Within PBEsol, Cu3Ni4 in R3, #146 (remark: without LO-TO splitting) is found to have an ω_max(Γ) of 277 cm^-1.
ordered Zr0.5Ti0.5PdCuIn in P-4m2, #115 was studied in SevenNet-0 (machine-learned potential), where its cell volume per atom equals 16.8 Å³ per atom.
Within r2SCAN, Au2InSb in R-3m, #166 (under uniaxial strain of +2.4% in the [1-100] direction) is found to have a strain averaged over the two transverse directions of -0.938 %.
RuSn2 in I4/mcm was studied in RPA@r2SCAN, where its E_form equals -0.20 eV atom⁻¹.
Zn2MgSeTe2 in Imm2, #44 ([100]–[010] shear strain: +4.5%) was studied in PBEsol, where its frequency of the lowest Γ-point optical mode (negative values denote imaginary frequencies) equals 53.35 cm^-1, its ε∞ (isotropic average) equals 7.332 and its direction-averaged n(0) equals 2.708.
Within HSE06, ordered Cd0.5Zn0.5S in P3m1, #156 ((0001) plane strained biaxially by +1%) is found to have a computed lowest direct band-gap energy E_dir of 2.330 eV.
CuLiTe in F-43m, #216 was studied in mBJ, where its hole eff. mass (directional harmonic avg.) equals 0.416 m0.
ordered In0.4Ga0.2Al0.4N in I-4m2, #119 was studied in r2SCAN, where its cell volume per atom equals 12.5 Å³ per atom.
Within Stillinger-Weber (force field), Zn7S3Te4 in Imm2 (+3% shear strain between [001] and [100]) (remark: without LO-TO splitting) is found to have an ω_max(Γ) of 458 cm^-1.
Experimentally, AgGaSe2 (I-42d) at ambient pressure has a band gap of 1.79 eV. Within B3PW91, chalcopyrite silver selenogallate (pressurized to 1.5 GPa) is found to have a computed energy band gap of 1.70 eV.
NbTi3N in Pm-3m, #221 was studied in PBEsol, where its near-Fermi-level density of states (DOS, window half-width ≈ 0.4 eV) equals 0.676 states/eV per atom.
Within HSE06, ScYCSe in P-6m2, #187 is found to have a cell volume per atom of 18.2 Å³ per atom.